DFT results

compound, symmetry, system, functional, remark, result, measured
SnLi2K2Te4, Fmm2, -, DFT (PBEsol), doubtful, average high-frequency dielectric constant 6.944; isotropically averaged refractive index n(λ → ∞) 2.635, -
cristobalite-type BPO4, -, at 8 GPa, DFT-LDA, -, cell volume per atom 9.1 Å^3/atom, BPO4 (I-4) at ambient pressure: volume 10.38 Å³/atom (diffraction)
SnGe3Pb6, I-4m2, -, vdW-DF2, -, E_form 0.16 eV/atom, -
GaCaBa, I4mm, -, DFT (PBEsol), -, E_form -0.29 eV/atom, -